Compound, Symmetry, Case, Method, Remark, Result, experimental value
cadmium lead sulfide Cd4PbS5, R3m, -, DFT-r2SCAN, -, electron effective mass 0.26 m0, -
barium strontium lithium antimonide BaSrLi2Sb2, P-3m1, -, SCAN, doubtful: it includes the strain energy of another functional's geometry, enthalpy of formation -1.07 eV atom⁻¹, -
Hf2MnNi2, Immm, -, SCAN, -, total magnetic moment per atom 0.74 μB per atom, -
PbSn2ZnTe4, Pmm2, -, SevenNet-0 (machine-learned potential), without LO-TO splitting, highest optical phonon frequency at Γ 137 cm⁻¹, -
calcium vanadium oxide Ca2VO4, Pbam, ferromagnetically ordered, sX-LDA, -, total magnetic moment per atom 0.14 μB per atom, -
C6H28N6S6Ge2, P-1, -, DFT-r2SCAN, -, "lowest q = 0 optical phonon frequency ν_opt (minus sign if imaginary) 45.45 cm⁻¹; orientationally averaged electronic relative permittivity ε_r,∞ 3.187; directionally averaged long-wavelength refractive index 1.785", -
iron palladium selenide FePd2Se2, Ibam, "ε_[010] = -0.8%, uniaxial", DFT-HSE06, -, total magnetic moment per atom 0.46 μB per atom, -
8H-silicon carbide, P63mc, "biaxial ε_∥ = -2.4%, (11-20) plane", GFN1-xTB (tight binding), -, cell volume per atom 10.9 Å^3/atom, "unstrained SiC (8-layer polytype, P63mc): volume = 10.34 Å³/atom (diffraction)"
Mg-Sc-Ag-Zn compound MgSc4Ag2Zn, R-3m, -, r2SCAN+D3(BJ), -, electronic DOS in a window of about ±0.2 eV centered on the Fermi energy 0.803 states/eV per atom, -
Mn-Co compound MnCo7, P-6m2, -, DFT-PBEsol, doubtful, mass per unit volume 9.441 g/cc; average nearest-neighbour interatomic distance 2.420 Å; a-axis lattice constant 4.920 Å; c lattice constant 3.922 Å; average of the 12 shortest interatomic distances from the Mn site 2.443 Å, -
ScAuIn5, P4/mmm, -1% uniaxial strain along [001], HLE17, -, electronic DOS in a window of about ±0.2 eV centered on the Fermi energy 0.487 states/eV per atom, -
potassium thallium oxide KTlO, C2/m, -, WC, -, calculated E_g^dir 1.664 eV, -
barium iron rhodium oxide BaFeRhO6, P312, under 1.5 GPa, r2SCAN-L, doubtful, maximum site-projected spin moment 2.040 Bohr magnetons, -
Hg3Ni4Si, P4/mmm, at 9 GPa, revTPSS, -, electronic DOS in a window of about ±0.2 eV centered on the Fermi energy 0.439 states/eV per atom, -
Rh2CoSi, I4/mmm, -, DFT-HSE06, -, total magnetic moment per atom 0.58 μB per atom, -
palladium silicide Pd6Si, P4/mmm, under 6 GPa, GFN1-xTB (tight binding), -, cell volume per atom 15.4 Å^3/atom, -